Formula	Space group	Case	Theory	Remark	Result	expt.
As2K2Si	Ibam	-	r²SCAN+rVV10	-	cell volume per atom 29.0 Å^3/atom	-
UCoGe	Pnma	-	r2SCAN	-	incompressibility 105 GPa	-
ordered Cd0.0625Zn0.9375O	Cm	-	r²SCANh	-	formation energy -1.63 eV atom⁻¹	-
L12 Co3Ta	-	-	r2SCAN	-	cell volume per atom 11.8 Å^3/atom	volume = 12.36 Å³/atom (diffraction)
chalcopyrite CdGeAs2	I-42d	interstitial Na	the study of a defect (r²SCAN, against HSE06's band edges)	-	formation energy of the defect with the Fermi level at mid-gap, under growth conditions that favour it 0.86 eV; formation energy of the interstitial with the Fermi level at midgap, referenced to the pure element -0.21 eV	-
triclinic bismuth tantalate	-	-	a fit to the RPA's screening (on r²SCAN's bands)	-	inverse screening length 1.35 Å⁻¹	-
NaO6TaW	Imma	-	r2SCAN	-	high-frequency dielectric constant ε_∞ (r2SCAN) 4.49	-
BaCuS3Y(011) slab	Cmcm	-	r²SCAN+rVV10	-	surface formation energy 0.74 J m-2	-
orthorhombic distrontium silicide	-	-	r²SCAN+rVV10	-	crystal elongation from the Wulff construction 1.02; degree of flatness of the equilibrium particle shape 1.06; fraction of the Wulff shape covered by the predominant {hkl} family 19 %; Wulff-averaged surface energy 0.757 J m-2; ΔE_f (5 nm particle) -0.280 eV atom⁻¹; sphericity Ψ of the equilibrium particle shape 0.95	-
Sc7CrB16	P6/mmm	-	PBEsol	-	formation energy -0.85 eV atom⁻¹	-
CuTa2(103) slab	I4/mmm	-	the study of adsorption in HSE06 (starting from r²SCAN's structures)	-	HSE06 adsorption energy of O -3.186 eV	-
HfRh	Pm-3m	(211) surface	r2SCAN	-	surface formation energy 1.76 J m-2	-
Ag4In8Sr(110) slab	I4/mmm	-	r2SCAN	-	surface formation energy 0.61 J m-2	-
GaPO4	C2221	-	SCAN	-	net magnetization 0.00 μ_B/atom	-
tetragonal tungsten disilicide(110) slab	-	-	RPBE	on (110), next to W	ΔE‡(H2* dissociation, RPBE) 0.08 eV; transition-state energy E_TS for dissociative adsorption of H2 with the RPBE functional -0.40 eV; RPBE dissociative adsorption energy of H2 (adjacent fragments) -0.44 eV	-
Sc3Ir5Si2	P4/mbm	-	r2SCAN	-	crystallographic density D_x 12.20 g/cm³; E_compound − E_competing phases 19 meV atom⁻¹; cohesive energy (E_coh) 6.75 eV atom⁻¹; N(E_F) 0.24 per eV per atom	-
Mg2Cd3In6	P-1	interstitial Cl	r2SCAN	with the framework broken	interstitial chlorine binding energy 1.52 eV	-
NaCl-type barium oxide	-	-	HSEsol	-	theoretical min. direct gap 3.08 eV; crystallographic density D_x 6.21 g/cm³; E_compound − E_competing phases -492 meV atom⁻¹	smallest direct gap = 3.98 eV (NaCl type, single crystal, 2 K, direct gap at X point), density = 5.992 g/cm³
Sr3CuZn3	C2/m	(20-1) surface	r2SCAN	-	surface formation energy 0.38 J m-2	-
CaMnO4Sn	Imma	-	r²SCAN+U	-	crystallographic density D_x 4.81 g/cm³; E_compound − E_competing phases 52 meV atom⁻¹	-
ordered As2Se1.5S1.5	Pmc21	-	DD-r²SCANH with spin-orbit coupling	-	theoretical band gap 1.14 eV	As2Se1.5S1.5 (amorphous): optical gap = 2.0 eV
Na7Sr8Mn8FeH48	P1	-	r2SCAN	-	crystallographic density D_x 2.91 g/cm³; E_compound − E_competing phases 31 meV atom⁻¹; cohesive energy (E_coh) 2.61 eV atom⁻¹	-
Er3GaS6	Cmc21	-	HSE06	4f levels left out	theoretical min. direct gap 3.10 eV; theoretical band gap including spin-orbit coupling 3.07 eV	band gap = 3.08 eV (powder, optical absorption edge)
orthorhombic yttrium manganite	Pnma	-	r²SCAN+U	-	cell volume per atom 11.4 Å^3/atom	YMnO3 (P63cm): volume = 12.37 Å³/atom (180 K, diffraction)
Bi2AsS2	C2/m	-	HSE06	-	theoretical min. direct gap 0.63 eV; theoretical band gap including spin-orbit coupling 0.07 eV	-
Cu2HgSnSeS3	Cm	-	HSE06+D3	-	cell volume per atom 21.4 Å^3/atom	-
CrLiMg6O8	Fm-3m	-	HSE06	-	cell volume per atom 9.1 Å^3/atom	-
Nb2Pd3Se8	Pbam	-	r2SCAN	-	formation energy -0.73 eV atom⁻¹	-
Ni2Te3O8	C2/c	(111) surface	the study of adsorption in HSE06+D4 (starting from r²SCAN's structures)	-	E_ads of CO (HSE06+D4) 0.04 eV; E_ads of H2O (HSE06+D4) -0.79 eV; HSE06+D4 adsorption energy difference (CO minus H2O) 0.83 eV	-
Ag2KS4Sb	I-42m	-	HSE06	-	cell volume per atom 26.2 Å^3/atom	volume = 25.01 Å³/atom (diffraction)
Al5MgNO7(01-12) slab	R3m	-	r2SCAN	may be polar	surface formation energy 2.13 J m-2	-
LiHgAsO4	C2	-	r2SCAN	-	formation energy -1.34 eV atom⁻¹	-